When PbCO₃ [P2₁/m] is calculated with r²SCAN+rVV10, the V/N is 14 Å3/atom. Experimentally, PbCO3 (Pnma) has a volume of 13.50 Å³/atom (diffraction).
We ran HSEsol on Sr₂PBr [R-3m] and found that its formation energy per atom is -1.7 eV atom⁻¹.
We ran r²SCAN+U on tantalum molybdenum oxide (Ta₂Mo₂O₁₁) [R-3m] and found that its net magnetization is 0.0 Bohr magnetons per atom.
When zinc manganese selenide (ZnMn₂Se₃) [Imm2] is calculated with HSE06, the calculated band gap is 2.9 eV.
When H2O2 [P41212] is calculated with r²SCAN+rVV10, the net magnetization is 0.0 Bohr magnetons per atom.
We ran r2SCAN on intermetallic LiMgInPb₃ [C2] and found that its ρ is 8.04 g/cm3, its atomization energy per atom is 2.46 eV atom⁻¹ and its density of states at the Fermi level is 0.31 per eV per atom.
We ran r2SCAN on calcium niobium oxide (CaNb₃O₆) [P6₃22] and found that its formation energy per atom is -2.8 eV atom⁻¹.
When CaBe(CO₃)₂ [P-4] is calculated with HSE06, the net magnetization is 0.0 Bohr magnetons per atom.